{"compound": "RhCo6Ni", "space_group": "P4/mmm", "method": "PBEsol+DMFT", "maximum long-time d-shell magnetic moment in the paramagnetic phase [μ_B]": 0.835, "largest equal-time local magnetic moment of any d shell [μ_B]": 1.635, "quasiparticle mass enhancement": 2.191}
{"compound": "(110) CdSnBi2 surface", "space_group": "I-42d", "system": "film 9.5 angstroms in thickness", "method": "hybrid DFT (HSE06)", "calculated energy band gap [eV]": 0.39}
{"compound": "Sc2ZnAl3", "space_group": "R-3m", "method": "DFT (r2SCAN)", "density of states within about 0.4 eV of the Fermi energy [states/eV per atom]": 0.626}
{"compound": "(110) V3Ru2 surface", "space_group": "P4/mmm", "system": "film 6.3 angstroms in thickness", "method": "hybrid DFT (HSE06)", "remark": "doubtful", "density of states within about 0.2 eV of the Fermi energy [states/eV per atom]": 0.581}
{"compound": "Nb5Ge3", "space_group": "P63/mcm", "system": "neutral Ge interstitial, 32-atom cell", "method": "DFT-LDA", "density of states within about 0.4 eV of the Fermi energy [states/eV per atom]": 0.616}
{"compound": "FeCu4SeS3", "space_group": "Cm", "method": "hybrid DFT (HSE06)", "calculated energy band gap [eV]": 0.00}
{"compound": "Sn2Ge2Si3", "space_group": "Cm", "system": "neutral Si vacancy (site 6 of 6), 42-atom supercell, referenced to the pure elements", "method": "DFT (PBEsol)", "remark": "doubtful: a label or description may not fit the structure that was computed", "formation energy [eV]": 1.26}
{"compound": "(110) Bi3InSe6 surface", "space_group": "Cmc2_1", "system": "film 8.9 angstroms in thickness", "measured": "Bi1.5In0.5Se3 (alloy, R-3m): band gap 0.6 eV (film, optical)", "method": "SCAN+rVV10", "calculated energy band gap [eV]": 1.32}
{"compound": "(110) MnP-type zirconium monotelluride surface", "system": "film 5.0 angstroms in thickness", "method": "DFT (PBEsol)", "E_vac − E_F [eV]": 4.00}
{"compound": "ordered InP0.5Sb0.5", "space_group": "P1", "system": "S replacing Sb (site 2 of 2), 1 out of 9", "method": "DFT (r2SCAN)", "remark": "doubtful", "substitution energy E_sub [eV]": -0.37}
{"compound": "Sc3Ir2Ga3", "space_group": "P31m", "system": "Lu replacing Sc, 1 out of 9", "method": "DFT (r2SCAN)", "length of lattice vector a [Å]": 6.985, "c-axis lattice parameter [Å]": 3.409, "avg. dopant–NN distance (4 neighbors) [Å]": 2.791, "volumetric strain based on volume per atom [%]": 1.213}
{"compound": "Nb5Te", "space_group": "Cmmm", "method": "DFT (r2SCAN)", "density of states within about 0.2 eV of the Fermi energy [states/eV per atom]": 0.638}
{"compound": "La2PtCu3", "space_group": "Fmmm", "system": "Au substituting for Pt, 1 in 6", "method": "DFT (PBEsol)", "density of states within about 0.4 eV of the Fermi energy [states/eV per atom]": 0.626}
{"compound": "MoReSn2S8", "space_group": "P1", "system": "In replacing Sn (site 1 of 2), 1 out of 6", "method": "r²SCAN+rVV10", "substitution energy E_sub [eV]": -0.03}
{"compound": "InGaAl4Sb6", "space_group": "Pm", "system": "neutral Al on the In site, 48-atom supercell, referenced to the pure elements", "method": "DFT (r2SCAN)", "formation energy [eV]": -0.14}
{"compound": "NbMo3N4", "space_group": "P3m1", "system": "C replacing N (site 4 of 8), x_C = 4.17%", "method": "DFT (r2SCAN)", "length of lattice vector a [Å]": 2.874, "c-axis lattice parameter [Å]": 22.88, "avg. dopant–NN distance (6 neighbors) [Å]": 2.210, "volumetric strain based on volume per atom [%]": 0.336}
{"compound": "Ti2Cr2AlGa11", "space_group": "Fmm2", "method": "DFT (PBEsol)", "average nearest-neighbor distance around Ga (CN = 12) [Å]": 2.764}
{"compound": "In2Ga4P5Sb", "space_group": "Cm", "system": "neutral In vacancy (next to 4 P), supercell size: 36 atoms", "method": "r²SCAN0", "remark": "doubtful", "total magnetization of the cell [μ_B]": 1}
{"compound": "(001) gallium(III) antimonide surface", "space_group": "P4_2/mnm", "system": "film 8.7 angstroms in thickness", "measured": "GaSb (F-43m): electron affinity 4.03 eV", "method": "vdW-DF-cx", "electron affinity (EA) [eV]": 4.03}
{"compound": "AcSbOSe2", "space_group": "P4/nmm", "system": "2D slab, 2-layer slab", "method": "TASK", "electron affinity (EA) [eV]": 4.82}
{"compound": "MgZnAl4O8", "space_group": "R3m", "system": "neutral Zn vacancy, supercell size: 56 atoms", "method": "mBJ", "total magnetization of the cell [μ_B]": 2, "largest local magnetic moment (spin contribution) [μ_B]": 0.413}
{"compound": "Ca2MgAu", "space_group": "P4/mmm", "method": "PET-OMAD-S (machine-learned potential)", "V/N [Å3/atom]": 26.1}
{"compound": "Sn4S7Te", "space_group": "Pm", "method": "rVV10", "density of states within about 0.4 eV of the Fermi energy [states/eV per atom]": 0.159, "shear modulus (VRH average) [GPa]": 18.27, "Hill Young's modulus E_H [GPa]": 46.53, "Hill-averaged Poisson ratio": 0.273}
{"compound": "MnSeTe", "space_group": "P3m1", "system": "sheet, 3 layers", "method": "SCAN+rVV10", "remark": "doubtful", "E_vac − E_F [eV]": 4.86}
{"compound": "VPt4Ni3", "space_group": "I4/mmm", "system": "neutral H interstitial, 32-atom cell", "method": "HISS", "remark": "doubtful", "total magnetization of the cell [μ_B]": 19.09}
{"compound": "BaPb3", "space_group": "R-3m", "system": "(0001) surface, 5.7 Å film", "method": "DFT-LDA", "E_vac − E_F [eV]": 2.97}
{"compound": "Ti3Al", "space_group": "Pmmn", "system": "(100) surface, 9.2 Å film", "method": "DFT (r2SCAN)", "surface energy σ [J m-2]": 2.07}
{"compound": "(0001) RuRh surface", "space_group": "P-3m1", "system": "film 17.1 angstroms in thickness", "method": "DFT (PBEsol)", "surface energy σ [J m-2]": 2.22}
{"compound": "MgTiF6", "space_group": "Fm-3m", "system": "Ca substituting for Mg, 1 in 8", "method": "DFT (PBEsol)", "substitution energy E_sub [eV]": -0.98}
{"compound": "TaRuCoZn", "space_group": "F-43m", "system": "Pt replacing Ru, 1 out of 8", "method": "DFT-LDA", "density of states within about 0.4 eV of the Fermi energy [states/eV per atom]": 0.479}
{"compound": "Mg4Rh2Ag3", "space_group": "P-3m1", "method": "DFT (PBEsol)", "density of states within about 0.4 eV of the Fermi energy [states/eV per atom]": 0.310}
{"compound": "W3SeS", "space_group": "Cmcm", "method": "TPSS", "remark": "doubtful: it includes the strain energy of another functional's geometry", "formation energy from the elements [eV atom⁻¹]": 0.06}